Calculated properties

Sn<sub>2</sub>SSe<sub>3</sub> (P2<sub>1</sub>/m, No. 11), atomically thin sheet, layer count 3
functional: PBE0@PBE
computed band gap: 2.14 eV

BaHCl, (100) thin film, thickness t ≈ 9 Å
functional: RPBE
computed band gap: 3.81 eV

ZB InAs
functional: PBE0
computed band gap: 1.03 eV
experiment: band gap = 0.36 eV (300 K)

Pt<sub>2</sub>NiCuAl<sub>5</sub>(11-20) (P3m1, No. 156), 8.1 Å thick
functional: r²SCAN
computed band gap: 0.00 eV

LuNi<sub>2</sub>Ge<sub>2</sub> (I4/mmm, No. 139)
functional: AM05
computed band gap: 0.00 eV

MoOs(11-20) (P-6m2, No. 187), 6.9 Å thick
functional: PBEsol
computed band gap: 0.00 eV
experiment: bulk MoOs (phase not stated): band gap = 0 eV (a metal, no gap)

vacancy-ordered double perovskite Cs<sub>2</sub>SnCl<sub>6</sub>
functional: AM05
computed band gap: 2.65 eV
experiment: optical gap = 4.66 eV (diffuse reflectance)

corundum-type In<sub>2</sub>S<sub>3</sub>(0001), 8.8 Å thick
functional: PBEsol
computed band gap: 1.74 eV
experiment: bulk In2S3 (β, I41/amd): band gap = 2.1 eV (indirect)

Hf<sub>2</sub>N<sub>2</sub>Se(10-11) (P-3m1, No. 164), 11.2 Å thick
functional: r²SCAN
computed band gap: 0.00 eV

Pt<sub>3</sub>Se<sub>2</sub>Te<sub>4</sub>(010) (Cm, No. 8), 7.9 Å thick
functional: PBE
computed band gap: 0.00 eV

In<sub>2</sub>PAs(11-20) (P3m1, No. 156), 6.3 Å thick
functional: HSE06@PBE
computed band gap: 1.68 eV

MoSi2-type Ti<sub>2</sub>Zn(110), 8.5 Å thick
functional: RPBE
computed band gap: 0.00 eV

Cd2SSe (P3m1), (11-20) surface, 6.4 Å film
functional: HSE06@PBE
computed band gap: 2.65 eV

InF3 (R-3m)
functional: HSE06@PBE
computed band gap: 6.05 eV
experiment: InF3 (R-3c): band gap = 8.2 eV

MnFeAlGaF10 (Cm)
functional: HSE06
computed band gap: 3.81 eV

A-type La<sub>2</sub>O<sub>3</sub>(0001), 6.2 Å thick
functional: HSE06
computed band gap: 5.07 eV
experiment: bulk La2O3 (hexagonal, P-3m1): band gap = 5.8 eV

NaO<sub>3</sub>Br (P2<sub>1</sub>3, No. 198)
functional: PBEsol
computed band gap: 4.38 eV
experiment: optical gap = 4.85 eV (single crystal, fundamental absorption, indirect transitions, optical absorption)

SrCeO<sub>3</sub> (P3m1, No. 156)
functional: HSE06
computed band gap: 3.48 eV

As<sub>2</sub>Se<sub>3</sub> (C2/m, No. 12), atomically thin sheet, layer count 2
functional: PBE0@PBE
computed band gap: 1.80 eV
experiment: bulk As2Se3 (amorphous): optical gap = 1.7 eV (optical absorption edge)

Na<sub>2</sub>HF(110) (P4/mmm, No. 123), 7.0 Å thick
functional: PBEsol
computed band gap: 3.76 eV

wurtzite ZnO(10-10) (P6<sub>3</sub>mc, No. 186), 8.5 Å thick
functional: HSE06@PBE
computed band gap: 2.68 eV
experiment: bulk ZnO (adamantine, P63mc): band gap = 3.3 eV (300 K)

ZrTiO<sub>4</sub>(100) (Pmn2<sub>1</sub>, No. 31), 3.9 Å thick
functional: HSE03
computed band gap: 5.66 eV
experiment: bulk ZrTiO4 (alloy, Pbcn): band gap = 3.65 eV (diffuse reflectance at room temperature)

YAlO3 (R-3c)
functional: HSE06@PBE
computed band gap: 7.03 eV

Zn3CdSe2STe (Pmm2)
functional: GLLB-SC
computed band gap: 1.63 eV